DFT results

Q: What does MS2 give for ZnSeO<sub>3</sub> [No. 61]?
A: The lattice parameter a is 6.253 Å, the unit-cell parameter b is 11.878 Å and the c is 7.287 Å.
Experimentally, ZnSeO3 (Pbca) has a = 6.225, b = 11.976, c = 7.188 Å (diffraction, on the paper's own axes).

Q: What does r2SCAN+D4 give for BaIn<sub>2</sub>O<sub>4</sub> [No. 14]?
A: The lattice parameter a is 10.397 Å, the unit-cell parameter b is 5.835 Å, the c is 14.439 Å and the lattice parameter β is 110.01 °.

Q: What does BLYP give for Nb3Br8 [R-3m] (remark: it relaxed far from the starting structure)?
A: The lattice parameter a is 7.323 Å and the c is 72.672 Å.
When it is measured, a = 7.08, c = 38.975 Å (β).

Q: What does PBE+D3 give for AlBr3 [P21/c]?
A: The lattice parameter a is 7.466 Å, the unit-cell parameter b is 6.985 Å, the c is 10.138 Å and the lattice parameter β is 96.61 °.